Calculations on TaW [Fd3̄m] with PET-OMAD-S (machine-learned potential) yield a longitudinal speed of sound in a polycrystal of 4.203 km/s, a transverse speed of sound in a polycrystal of 1.915 km/s and an elastic Debye temperature of 252.4 K. Calculations on Sr₂Ca₂SbBiO [I4mm] (+2% uniaxial strain along [001], other dimensions held) with WC yield a calculated smallest direct gap of 0.894 eV. With rSCAN, we obtain for Sr₂Sc [I4/mmm] a formation energy of 0.29 eV per atom. With SevenNet-0 (machine-learned potential), we obtain for V6Pd2CuAu [Amm2] (-3% uniaxial strain along [001]) a volume of 13.8 Å³ per atom. With r2SCAN meta-GGA, we obtain for Si10GeC [Cm] a formation energy of 0.14 eV per atom. With TM, we obtain for ScIn₅N₆ [P3m1] a volume of 15.4 Å³ per atom. Calculations on W₂MoS₅Te [Cm] with GFN1-xTB (tight binding) (remark: doubtful) yield a hole mass (harmonic mean over directions) of 1.136 m_e. Calculations on K2BaTa2O7 [I4/mmm] (at 8 GPa) with r2SCAN meta-GGA yield a volume of 13.8 Å³ per atom. With HSE06 hybrid DFT, we obtain for Au₂InSnBiSb [P4̄m2] a volume of 26.1 Å³ per atom. With r2SCAN+SOC, we obtain for Ag₅Al [P6̄2m] a volume of 16.8 Å³ per atom. With DFT (PBEsol), we obtain for Mg2Ge [Pnma] a transverse speed of sound in a polycrystal of 2.720 km/s and an elastic Debye temperature of 334.1 K. Measurements on Mg2Ge (Fm-3m) find a Debye temperature of 492 K (from elastic constants measured by sound velocities at 80-300 K). Calculations on Mg₅S₃SeTe [Imm2] (at 1 GPa) with r2SCAN meta-GGA yield a lowest optical phonon at the zone centre (negative if imaginary) of 49.05 cm⁻¹, a mean electronic relative permittivity of 4.180 and a long-wavelength refractive index (mean over directions) of 2.044.